Simulation summary

We ran hybrid DFT (HSE06) on monoclinic Cd3ZnSe3Te in Pm ((010) in-plane biaxial strain of -2.4%, no out-of-plane cell relaxation) and found that its calculated smallest direct gap is 1.756 eV, its energy relative to the unstrained cell is 12.26 meV/atom and its mean in-plane stress, positive in tension is -2.961 GPa.
When trigonal In7AlN8 in P3m1 is calculated with GFN1-xTB (tight binding), the volume is 16.8 Å³/atom.
When K2CdSnBi2 in P3m1 is calculated with DFT (PBEsol), the lowest optical phonon at the zone centre (negative if imaginary) is 17.31 cm⁻¹.
When orthorhombic MgLiVO4 in Cmcm (P = 10 GPa) is calculated with hybrid DFT (HSE06), the calculated band gap is 5.11 eV. As measured, MgLiVO4 (Cmcm) at ambient pressure has a band gap of 3.43 eV (powder, UV-Vis diffuse reflectance).
When tetragonal Ti3Mo2Al in P4/mmm is calculated with BEEF-vdW, the density of states within about 0.4 eV of the Fermi level is 1.066 states/eV per atom.
When monoclinic Nb10SnPb in C2/m (-1.5% strain applied along the [100] axis) is calculated with HSEsol, the volume is 18.0 Å³/atom.
When tetragonal Nb4Ir in I4/m is calculated with PBEsol+DMFT, the largest lasting moment of a d shell in the paramagnet is 0.044 μB, the largest instantaneous moment of a d shell is 1.726 μB and the mass enhancement of the quasiparticles is 1.083.
We ran HISS on tetragonal K2Li2SeTe in P4mm and found that its electron effective mass is 0.29 m_e.
We ran hybrid DFT (HSE06) on tetragonal GaAl4N2Sb3 in I-4m2 (remark: doubtful: it relaxed to a cell whose proportions differ from the given one's by over 8%; without LO-TO splitting) and found that its highest zone-center phonon is 478 cm-1.
We ran PET-OMAD-S+D3(BJ) (machine-learned potential) on Ag3VTe4 in P-43m (remark: without LO-TO splitting) and found that its highest zone-center phonon is 252 cm-1.
We ran MACE-MPA-0 (machine-learned potential) on orthorhombic ZnCd4SSe4 in Imm2 (strained +4.5% in shear between [100] and [010]) and found that its lowest optical phonon at the zone centre (negative if imaginary) is 32.48 cm⁻¹.
When SrCaO2 in I41/amd is calculated with DFT (r2SCAN), the lowest optical phonon at the zone centre (negative if imaginary) is 142.5 cm⁻¹, the mean electronic relative permittivity is 3.525, the long-wavelength refractive index (mean over directions) is 1.878 and the birefringence (extraordinary less ordinary index) is 0.001.